First-principles data

AlWO₄ (Cmmm, orthorhombic) | r²SCAN | a-axis lattice constant 6.334 Å | lattice parameter b 6.638 Å | unit-cell parameter c 2.825 Å | D_calc 7.685 g/cm³ | average nearest-neighbor distance 1.896 Å | average distance between O and its 3 nearest neighbours 1.933 Å [lab value: AlWO4 (C2/m): density = 7.69 g/cm³ (single crystal)]
RbHS (rubidium hydrogen sulfide) (P2₁/m, monoclinic), biaxial ε_∥ = -0.75%, (010) plane | RS-DDH | computed VBM–CBM gap 5.84 eV
In₂HgSe₂Te₂ (C2, monoclinic) | r2SCAN+rVV10 | average volume per atom 32.0 A^3/atom
ZnSr₂O₂ClBr (I4mm, tetragonal) | r²SCAN (remark: without LO-TO splitting) | highest phonon wavenumber at q = 0 (without LO–TO splitting) 493 cm⁻¹
B₂NAs (I4̄2d, tetragonal) | DSH | computed VBM–CBM gap 3.09 eV
Sc2SrSnO6 (R3), on the lattice of Sc2CaSnO6 | HSE06+BSE | BSE refractive index at 589 nm 2.078
HfScN₂ (P6₃/mmc, hexagonal) | LDA | average volume per atom 11.1 A^3/atom
ScAcTeO₆ (P312, trigonal), -2% strain applied along the [0001] axis | HSE06 | lowest optical-branch frequency at the BZ center (negative for an imaginary mode) 93.68 cm⁻¹
Al₂GaInO₆ (R3m, rhombohedral) | r2SCAN+D3(BJ) (remark: without LO-TO splitting) | highest phonon wavenumber at q = 0 (without LO–TO splitting) 732 cm⁻¹
Al₂CuLiO₄ (R3̄m, rhombohedral), 2:2 superlattice | r²SCAN | computed VBM–CBM gap 2.16 eV
La₆AsPSe₄ (C2/m, monoclinic) | HSE06 | average volume per atom 28.2 A^3/atom
wolframite-type gallium tantalate, biaxial ε_∥ = +2.4%, (001) plane | HSE06 | computed E_g (direct) 5.351 eV | total energy per atom referenced to zero strain 13.33 meV per atom | direction-averaged in-plane stress σ_ip (positive for tension) 7.978 GPa
Sn₂InAg (P4/mmm, tetragonal), sheared by +2.25% between the [100] and [001] axes | r²SCAN | lowest optical-branch frequency at the BZ center (negative for an imaginary mode) 23.97 cm⁻¹
Ac₂O₃ (actinium(III) oxide) (P3̄m1, trigonal), under 8 GPa pressure | HSE06 | lowest optical-branch frequency at the BZ center (negative for an imaginary mode) 88.51 cm⁻¹
CaCu2Sn2 (C2/m), -1.5% uniaxial strain along [001], other dimensions held | LDA | electronic density of states near the Fermi level (within about 0.2 eV) 0.368 states/eV per atom
BaAg2SnS4 (I222), -1.2% uniaxial strain along [010] | B1WC | computed VBM–CBM gap 1.38 eV [lab value: unstrained BaAg2SnS4 (I222): band gap = 1.77 eV (powder, UV-Vis-NIR diffuse reflectance)]